Calculations on TaNiGa [F-43m] with r2SCAN meta-GGA yield a mean atomic volume of 15.4 A^3/atom.

With r2SCAN meta-GGA, we obtain for TaNiGe [#62] a mean atomic volume of 14.0 A^3/atom.

Calculations on Ba3ZrSnO6 [#148] with r2SCAN meta-GGA yield a mean atomic volume of 18.0 A^3/atom.

Calculations on ScHf3N [#31] with r2SCAN meta-GGA yield a mean atomic volume of 18.7 A^3/atom.

Calculations on SiP2S [#59] with rev-vdW-DF2 yield a mean atomic volume of 21.5 A^3/atom.

Measurements on AuSn2 (Pbca) find a volume of 23.72 Å³/atom (diffraction). With r2SCAN+rVV10, we obtain for AuSn2 [P-3m1] a mean atomic volume of 24.2 A^3/atom.

Calculations on SnSiO4 [#63] with r2SCAN meta-GGA yield a mean atomic volume of 11.8 A^3/atom.

Calculations on SmPd4Au4 [#139] with r2SCAN meta-GGA yield a mean atomic volume of 17.3 A^3/atom.